DFT results

Within r2SCAN+D3(BJ), orthorhombic CuSiO₃ (Pmma, #51) (under uniaxial strain of -1.5% in the [010] direction) (remark: not the ground state) is found to have an a-axis length of 8.585 angstrom, a unit cell dimension b of 2.786 angstrom, a length of lattice vector c of 4.665 angstrom, a mass per unit volume of 4.156 g/cm³, an average distance from each atom to its closest neighbor of 1.680 angstrom and a shortest Si–neighbor distance in the first coordination shell of 1.614 angstrom. Experimentally, CuSiO3 (orthorhombic, CuGeO3 type, Pmma) has a = 8.774, b = 2.833, c = 4.636 Å (powder, standard setting, X-ray diffraction, on the paper's own axes).
Within PET-OMat-S (machine-learned potential), LiTi2As3 (P-4m2) is found to have a C44 of 27.02 GPa, a Voigt-Reuss-Hill Poisson ratio ν_VRH of 0.310, a polycrystalline P-wave velocity of 5.177 km/s, an isotropic aggregate VS of 2.719 km/s and a θD from elastic constants of 354.9 K.
Within SevenNet-0 (machine-learned potential), orthorhombic Zr₂VWCo₂Si₄ (C222, #21) is found to have a B0 of 180 GPa.
Within HSE06, trigonal Ti₄Si₂CN (P-3m1, #164) (remark: without LO-TO splitting) is found to have a highest Γ-point phonon frequency of 673 cm⁻¹.
monoclinic Ba₂BiSbO₆ (under uniaxial strain of +1% in the [100] direction) was studied in BLYP+D3, where its E_strained − E_unstrained equals 0.721 meV per atom and its uniaxial stress (+ tensile, − compressive) equals 1.350 GPa.
Within PET-OMAD-S (machine-learned potential), orthorhombic Ca₂Pd₂Cu (Immm, #71) is found to have a Voigt–Reuss–Hill shear modulus of 30.54 GPa, a Young's modulus (Voigt–Reuss–Hill average) of 80.52 GPa, a Voigt-Reuss-Hill Poisson ratio ν_VRH of 0.318, a polycrystalline P-wave velocity of 4.395 km/s, an isotropic aggregate VS of 2.269 km/s and a θD from elastic constants of 278.8 K.
Within r2SCAN, TaMoCo6 (P4/mmm) is found to have a ρ(300 K) of 14.9 μΩ cm.
tetragonal Zn₂Ag₂Al (I4/mmm, #139) was studied in PBEsol, where its calculated electronic band gap equals 0.00 eV.
Within HISS, orthorhombic AlPt₂In (Pmm2, #25) is found to have an average DOS within approximately ±0.2 eV of the Fermi level of 0.254 states/eV per atom and an average electron speed at the Fermi level of 9.816 10⁵ m/s.
Within HSE06, rock-salt PbSe (strained +3% in shear between [110] and [001]) is found to have an average distance from each atom to its closest neighbor of 3.086 angstrom, a shortest Se–neighbor distance in the first coordination shell of 3.086 angstrom and a d_max from Se to its first coordination shell of 3.086 angstrom.
Within HISS, Hf6N2O (P-31m) is found to have an average DOS within approximately ±0.4 eV of the Fermi level of 0.456 states/eV per atom.
Hg2Zn2Se3Te (Pm) was studied in Stillinger-Weber (force field), where its lowest ω_opt(Γ) (< 0 if imaginary) equals 51.84 cm⁻¹.